According to PET-OMat-S (machine-learned potential), CuNiO2 [Pmmm] (+1% [010] uniaxial strain) has a volume of 10.9 Å³ per atom.

According to rSCAN, ordered Cd0.25Zn0.75O [P-4m2] (biaxially strained by -2.25% in the (001) plane) has a volume of 12.7 Å³ per atom.

At the PET-OMAD-S (machine-learned potential) level, HfK2O6Ta [I4/mmm] shows a volume of 13.4 Å³ per atom.

At the r²SCAN level, ordered Sn0.5Ge1.5C3 [R3m] shows a volume of 11.9 Å³ per atom.

According to rev-vdW-DF2, Lu2CCl2 [R-3m] (-1% uniaxial strain along [1-100]) has a volume of 20.0 Å³ per atom.

According to vdW-DF2, β-OPb [Pbcm] has a volume of 22.6 Å³ per atom. Measurements on it find a volume of 19.08 Å³/atom (diffraction).

At the PBEsol level, Se3V2 [R-3c] (remark: not the ground state; doubtful) shows a volume of 17.6 Å³ per atom.

At the HSE06 level, Sc3In2Al2N7 [R3m] shows a volume of 10.8 Å³ per atom.

According to PBE+U, Eu3Hf2S7 [Cccm] has a volume of 25.2 Å³ per atom.

According to PBEsol, RuNi2Pt2Pd [P4/mmm] (-1% biaxial strain in the (001) plane) has a volume of 13.1 Å³ per atom.

According to HSE06, KVCl6 [F-43m] (+1% uniaxial strain along [111]) has a volume of 30.3 Å³ per atom.

At the MACE-MPA-0 (machine-learned potential) level, Sr3Cd2O5 [Immm] shows a volume of 16.7 Å³ per atom.

At the MACE-MPA-0 (machine-learned potential) level, Ge2Si11C [Imm2] shows a volume of 19.2 Å³ per atom.

According to HSEsol, Bi2Se2Te [I4/mmm] has a volume of 29.0 Å³ per atom. Measurements on Bi2Se2Te (R-3m) find a volume of 29.43 Å³/atom (diffraction).

At the r²SCAN+D3(BJ)-ATM level, CdNb8 [I4/mmm] shows a volume of 18.1 Å³ per atom.

At the r²SCAN level, HgS3Se2Zn4 [Imm2] shows a volume of 22.0 Å³ per atom.